| Formula | Space group | Case | Functional | Remark | Result | measured |
|---|---|---|---|---|---|---|
| TiO2 (titanium(IV) oxide) | Pnma | (010) face, thickness t = 7.5 Å | HSE06 | - | theoretical smallest direct gap 4.971 eV | bulk TiO2 (anatase, I41/amd): smallest direct gap = 3.98 eV (experiment quoted from earlier work) |
| Ge2Ti2Te5 | P-3m1 | germanium-site aluminum (AlGe), 12.5% Al substitution | rev-vdW-DF2 | - | D(E) averaged from about 0.4 eV below to about 0.4 eV above EF 0.690 states/eV per atom | - |
| Ge2SbAuTe5 | P3m1 | - | PET-OMAD-S (machine-learned potential) | without LO-TO splitting | highest optical phonon frequency at Γ 168 cm^-1 | - |
| Ge2As2Te5 | P-3m1 | neutral fluorine in an interstitial position (F_i), 36-atom cell, chemical potentials of the pure elements | LDA | doubtful: it includes the strain energy of another functional's geometry | formation energy E_f -2.00 eV | - |
| vacancy-ordered double perovskite rubidium hexachlorotellurate(IV) | - | (111) face, thickness t = 18.3 Å | LAK | - | ionization potential 6.29 eV | - |
| Sn3SiGe2O12 | P2 | - | SevenNet-0 (machine-learned potential) | - | formation energy from the elements -1.69 eV atom⁻¹ | - |
| SnHfS4 | C2/m | 2D sheet, 2 ML | PBE+D3(BJ) | - | ⟨dNN⟩ 2.549 Å; geometric thickness (center to center of the outermost atoms) 8.789 Å; average interlayer distance d 5.845 Å | - |
| CdZnMgO3 | Cm | - | LDA | doubtful: it includes the strain energy of another functional's geometry | energy of mixing ΔE_mix (reference states: MgZn2O3 and MgCd2O3, both in space group Cm) 5.855 meV atom⁻¹ | - |
| Zn2PBr | R3m | - | PET-OMAD-S+D3(BJ) (machine-learned potential) | - | softest optical mode frequency at q = 0 (negative if unstable) 43.40 cm^-1 | - |
| Ir3Ni | Pm-3m | - | SevenNet-l3i5 (machine-learned potential) | - | G_VRH 110.9 GPa; Hill-averaged Young's modulus 298.5 GPa; highest Γ-point phonon frequency of the simulation cell 180.6 cm^-1; ΔH_mix from the Fm-3m end members Ir and Ni 22.00 meV atom⁻¹; Poisson's ratio (Hill) 0.346; vL (polycrystal) 4.933 km/s | - |
| Ti2SiTe6 | C2/m | (010) face, thickness t = 5.4 Å | revPBE | - | workfunction 4.57 eV | - |
| Bi2Te2S | R3m | 2D sheet, 2 ML | LDA | - | electron effective mass 0.11 mₑ | - |
| MnAu | Pm-3m | neutral gold vacancy (VAu), in the manganese-rich limit, using a cell of 32 atoms | r²SCAN | doubtful: it includes the strain energy of another functional's geometry | formation energy E_f 0.31 eV | - |
| LiSbSe2 | P4/nmm | - | MACE-MPA-0+D3(BJ) (machine-learned potential) | - | average volume per atom 23.5 Å^3/atom | - |
| rock-salt manganous oxide | - | - | PBE | not the ground state | average volume per atom 11.0 Å^3/atom | volume = 10.98 Å³/atom (diffraction) |
| α-Al2S3 | P61 | neutral Al vacancy (5-fold site), 30-atom cell, Al-rich | PBE | - | formation energy E_f 5.30 eV | - |
| HfO2 | - | (100) film, about 9 Å thick, with Sn for the outermost Hf | PBEsol | - | theoretical electronic band gap 0.49 eV | - |
| γ-trigermanium tetranitride | Fd-3m | neutral germanium vacancy (VGe) (4-fold site), in the nitrogen-rich limit, using a cell of 28 atoms | PBEsol | - | formation energy E_f 7.92 eV | - |
| Se (elemental selenium) | P3_121 | neutral oxygen in an interstitial position (O_i), 27-atom cell, chemical potentials of the pure elements | PBE+D4 | doubtful: it includes the strain energy of another functional's geometry | formation energy E_f 0.16 eV | - |
| TiSiO4 (titanium orthosilicate) | Cmmm | (100) face, thickness t = 12.5 Å | MACE-MPA-0 (machine-learned potential) | - | γ_surf 0.56 J/m2 | - |
| Cd2SeS | P-4m2 | selenium-site arsenic (AsSe) (site 2 of 2), substitution level 1/6 | PBEsol | doubtful | net magnetic moment of the simulation cell (spin only) 0.334 Bohr magnetons; maximum site-projected spin moment 0.085 Bohr magnetons | - |
| Zn6Sr3SbAs5 | P31m | - | PW91 | - | formation energy from the elements -0.65 eV atom⁻¹ | - |
| ZnLiPSe4 | I-4 | - | r²SCAN | - | electron effective mass 0.98 mₑ | - |
| Si2CGe | R3m | neutral carbon vacancy (VC), 28-atom host supercell | PBEsol | - | D(E) averaged from about 0.4 eV below to about 0.4 eV above EF 0.174 states/eV per atom | - |